Simulation summary

LaTiSi2 in Pmn21, #31, (110) surface, 10.1 Å film by DFT-LDA (remark: doubtful: it includes the strain energy of another functional's geometry) → surface formation energy 1.3 J m-2
Mg2ZnO3 in P-3m1, Na substituting for Mg, 1 in 8 by PBE0 (remark: doubtful: a missing or small moment may come from starting with too little spin, or none) → theoretical widest DOS gap near the Fermi level EF 4.716 eV, theoretical E_gap (HOMO-LUMO) 0.000 eV, net spin magnetisation per cell 0.000 Bohr magnetons, max. atomic spin moment ms 0.000 Bohr magnetons
ordered In0.5Ga0.5Se in P3m1, #156, nanosheet, 3 layers by DFT-LDA (remark: doubtful) → ionisation energy 5.2 eV
L10 AuCu, (110) surface, 12.3 Å film by GGA-PBE (remark: doubtful) → density of states N(E) averaged over approximately EF ± 0.2 eV 0.265 states/eV per atom
MgZn2O3 in P21, #4, neutral vacant magnesium site, 24-atom cell, from the pure elements by GGA-PBE → ΔEf 7.9 eV
Cu3Al2InO6 in C2/m by r²SCAN → highest Γ-point phonon frequency of the simulation cell 743.7 cm⁻¹, mixing energy relative to CuInO2 and CuAlO2 in the R-3m structure 43.16 meV atom⁻¹
WP in P-6m2, (11-20) surface, 11.3 Å film by PET-OMAD-S (machine-learned potential) → surface formation energy 2.5 J m-2
PtGe2 in Pnnm, #58 by PET-OMat-S (machine-learned potential) → formation energy -0.3 eV per atom
Mg2TiSiO6 in Cm, #8, neutral vacant oxygen site (next to 1 Si), 30-atom cell, from the pure elements by PW91 (remark: doubtful: it includes the strain energy of another functional's geometry) → ΔEf 5.7 eV
Cd2Be2S3Te in P3m1, (11-20) surface, 7.8 Å film by GGA-PBE → ionisation energy 5.4 eV
ScZnAlO4 in R3m, neutral Zn vacancy, 28-atom cell, from the pure elements by GGA-PBEsol → ΔEf 5.9 eV
delta-GaSe in P63mc, sheet, 2 layers by r2SCAN+D3(BJ) → ionisation energy 5.7 eV; vs experiment: GaSe (P-6m2): ionisation energy = 5.4 eV (ultraviolet photoemission in ultrahigh vacuum)